DFT results

[r2SCAN+D3(BJ)] C6N6O3 [P21], +2.25% biaxial strain in the (001) plane: E_strain = 0.525 meV/atom, average in-plane stress (σxx + σyy)/2 (tensile > 0) = 0.194 GPa
[DFT-PBEsol] As2BaNb [R-3m, No. 166] (remark: without LO-TO splitting): highest-frequency Γ mode without LO–TO splitting = 241 cm-1
[DFT (LDA)] C20H14N2 [P-1, No. 2], at 1 GPa: computed Eg (direct) = 2.098 eV
[r2SCAN+D3(BJ)] C4H11NO2S [Pmn2_1, No. 31], +3.38% shear strain between [100] and [001]: harmonic average of the effective mass of holes over crystal directions = 1.481 m_0, E_strain = 0.448 meV/atom, τ_shear = 0.508 GPa
[HSE12s] CoFe2MnNi [Fmm2, No. 42], +2% uniaxial strain along [010], other dimensions held: magnetization M = 2.50 μB per atom
[optB88-vdW+SOC] Al6CrZr [P4/mmm, No. 123]: magnetization M = 0.19 μB per atom
[rVV10] C11H7N [P2_1, No. 4]: volume per atom = 9.8 Å³/atom [observed: volume = 10.20 Å³/atom (100 K, diffraction)]
[r2SCAN+rVV10] Sr2BiAsO2Te3 [Cm] (remark: doubtful: it includes the strain energy of another functional's geometry): formation enthalpy = -1.51 eV atom⁻¹
[LDA+SOC] TaMo3Se8 [P-6m2], -0.8% biaxial strain in the (0001) plane: density of states within about 0.4 eV of the Fermi energy = 0.210 states/eV per atom
[PET-OMat-S (machine-learned potential)] BeCd4S5 [R3m, No. 160] (remark: without LO-TO splitting): highest-frequency Γ mode without LO–TO splitting = 597 cm-1
[PET-OMat-S (machine-learned potential)] Cu9Mn2Sb [P4/mmm, No. 123]: volume per atom = 13.3 Å³/atom
[DFT-PBEsol] GeSn4Te5 [I4/mmm, No. 139] (remark: without LO-TO splitting): highest-frequency Γ mode without LO–TO splitting = 127 cm-1
[DFT-PBEsol] Nb3W2Mo3 [Immm]: volume per atom = 16.1 Å³/atom
[DFT (r2SCAN)] CuIn2YZn [I4mm, No. 107]: density of states within about 0.2 eV of the Fermi energy = 0.385 states/eV per atom
[MS0] Au4Ni [I4/mmm, No. 139]: computed band gap Eg = 0.00 eV
[hybrid DFT (HSE06)] LiNiY [Pmma, No. 51], on the lattice of YNiCu: density of states within about 0.2 eV of the Fermi energy = 0.466 states/eV per atom
[DFT (LDA)] MnTe [P6_3/mmc, No. 194], +1% biaxial strain in the (0001) plane: density of states within about 0.2 eV of the Fermi energy = 0.573 states/eV per atom, avg. Fermi velocity vF = 2.719 10⁵ m/s, maximum site-projected spin moment = 3.530 μB, E_strain = 1.182 meV/atom, average in-plane stress (σxx + σyy)/2 (tensile > 0) = 0.868 GPa [observed: unstrained MnTe (NiAs type, P63/mmc): ordered moment = 5 μB (for Mn)]
[DFT (r2SCAN)] Co4PdPt3 [Cm, No. 8], +0.75% shear strain between [100] and [010]: density of states within about 0.2 eV of the Fermi energy = 0.699 states/eV per atom, spin polarisation near the Fermi level = -65.77 %, maximum site-projected spin moment = 2.138 μB
[AM05] Mn2Rh3Sb [P-3m1, No. 164], -1.5% biaxial strain in the (0001) plane: magnetization M = 1.54 μB per atom
[HSE06+D3(BJ)] Hf3SSe3Te2 [Cm], +1.6% biaxial strain in the (100) plane: computed band gap Eg = 0.59 eV
[rev-vdW-DF2] Mo3S4Se2Te2W [P3m1, No. 156]: volume per atom = 20.2 Å³/atom
[hybrid DFT (HSE06)] Ca2Rh [I4/mmm, No. 139]: transverse acoustic velocity vT in polycrystalline form = 2.131 km s⁻¹, Debye temperature (elastic) = 234.5 K
[DFT (r2SCAN)] Ni4SnSiO8 [F-43m], spins up-up-down-down: magnetization M = 0.00 μB per atom
[AM05] Pb2TeS [P4/mmm] (remark: doubtful: the gap is so narrow that the bands may be crossed or inverted): computed band gap Eg = 0.08 eV